Ru₃RhAl₄ (Cmmm)
functional: PET-OMat-S (machine-learned potential)
bulk modulus: 193 GPa

Ru₅Rh (C2/m), (001) biaxial strain, ε = -2.4%
functional: SevenNet-0 (machine-learned potential)
energy relative to the unstrained structure: 10.60 meV atom⁻¹
mean in-plane stress σ_∥ (positive = tensile): -5.613 GPa

Sr₂Pt₄AgSb₃ (P-4m2), uniaxial ε_[001] = -4.5%, ε_⊥ = 0
functional: SCAN
remark: doubtful
density of states within about 0.2 eV of the Fermi energy: 0.333 states/eV per atom

CdBe₄SSe₄ (R3m)
functional: PET-OMat-S (machine-learned potential)
bulk modulus: 65 GPa

Zr₂Ag₂ZnF₁₄ (C2/m)
functional: mBEEF
calculated energy gap: 0.50 eV

MnRh₂WO₈ (P2/m)
functional: DFT-r2SCAN
magnetic moment per atom: 0.27 μ_B/atom

ordered GaSe₀.₆₂₅S₀.₃₇₅ (P3m1), under 0.5 GPa
functional: HSE06+D3
volumetric strain: -2.332 %

ecandrewsite (ZnTiO₃)
functional: DFT-HSE06
calculated energy gap: 4.83 eV
experiment: band gap = 3.1 eV

Ag₇Al (I4/mmm)
functional: PET-OMAD-S (machine-learned potential)
remark: without LO-TO splitting
maximum zone-center phonon frequency (no LO-TO splitting): 208 cm-1

C₆H₄Br₂O₂Se (Pc), under 2 GPa
functional: CHGNet 0.3.0+D3(BJ) (machine-learned potential)
remark: without LO-TO splitting
maximum zone-center phonon frequency (no LO-TO splitting): 3038 cm-1

C₅H₅NO (P4₁2₁2)
functional: rVV10
average volume per atom: 9.0 Å^3/atom
experiment: volume = 9.10 Å³/atom (295 K, diffraction)

ScAsRu2O6 (C2/m)
functional: MACE-MPA-0 (machine-learned potential)
lowest zone-centre optic mode frequency (negative when imaginary): -261.7 cm-1

Mg₂ScPd₉ (R-3m)
functional: MS1
remark: doubtful: it includes the strain energy of another functional's geometry
formation energy per atom: -0.44 eV atom⁻¹

Ti₂Au₂AlTl (P-4m2)
functional: r2SCAN+rVV10
average volume per atom: 19.8 Å^3/atom

Co₃Ni (R-3m), (0001) biaxial strain, ε = +1.5%
functional: DFT-PBEsol
density of states within about 0.2 eV of the Fermi energy: 1.113 states/eV per atom
average band velocity magnitude at E_F: 2.979 10⁵ m/s
spin polarization near the Fermi level: -72.69 %
largest atomic spin magnetic moment: 1.741 Bohr magnetons
energy relative to the unstrained structure: 6.567 meV atom⁻¹
mean in-plane stress σ_∥ (positive = tensile): 7.356 GPa

TaHf₂S₂Se₄ (P3m1)
functional: rev-vdW-DF2
calculated energy gap: 0.00 eV

Ti2Cl3Br3 (Amm2)
functional: rSCAN
median of the optical transition energies: 3.526 eV

ScSiIO6 (P312)
functional: DFT-PBEsol
remark: doubtful: two programs disagree under PBEsol
refractive index at 589 nm: 3.857
Im(ñ) at 589 nm: 0.572

double perovskite Sr₂AlTaO₆, -1% uniaxial deformation along [110]
functional: DFT-r2SCAN
energy at which optical absorption first reaches 10 per micrometre: 4.871 eV
reflectance R at λ = 589 nm: 12.63 %
refractive index at 589 nm: 2.103
Im(ñ) at 589 nm: 0.000
refractive index at 193 nm: 1.639
Im(ñ) at 193 nm: 0.842

CrGa₂ (P6/mmm)
functional: OFR2
magnetic moment per atom: 1.02 μ_B/atom

K₂CdSnI₆ (R3)
functional: DFT-PBEsol
θ_D from elastic constants: 107.5 K

Cd₄Hf₃SnO₁₂ (P-1), +3% uniaxial deformation along [001]
functional: DFT-HSE06
calculated minimum direct band gap: 3.679 eV
median of the optical transition energies: 9.592 eV

Ag₂Mo₂O₇ (P-1), (100) plane strained biaxially by +2%, remaining dimensions unchanged
functional: GW (G0W0 from r2SCAN)
calculated minimum direct band gap: 3.871 eV
experiment: unstrained Ag2Mo2O7 (P-1): smallest direct gap = 2.71 eV (diffuse reflectance)

C9H11NO3 (P1)
functional: optB88-vdW
calculated energy gap: 3.25 eV

Ca₂ScAgTe₄ (P2/m)
functional: DFT-r2SCAN
bulk modulus: 48 GPa

Cu₂CoCrO₄ (P-3m1), parallel spin alignment
functional: DFT-r2SCAN
largest atomic spin magnetic moment: 2.425 Bohr magnetons

Sr₄MgSe₅ (I4/mmm)
functional: DFT-r2SCAN
average volume per atom: 29.1 Å^3/atom

TaVO₄ (Pmn2₁)
functional: DFT-PBEsol
average volume per atom: 11.0 Å^3/atom

MgZrPt₄Ga₂ (Amm2)
functional: DFT-PBEsol
formation energy per atom: -0.82 eV atom⁻¹

LaYFe₂CSi₂ (Cm), +2.4% uniaxial deformation along [010]
functional: DFT-PBEsol
calculated energy gap: 0.00 eV

CdInGaGeN₄ (I-4), uniaxial ε_[100] = -3%, ε_⊥ = 0
functional: MS0
hole effective mass m_h* harmonically averaged over directions: 0.271 m0
energy relative to the unstrained structure: 9.950 meV atom⁻¹
uniaxial stress (+ tensile, − compressive): -7.270 GPa

AgCu₂ (Cmcm)
functional: DFT-PBEsol
remark: without LO-TO splitting
maximum zone-center phonon frequency (no LO-TO splitting): 225 cm-1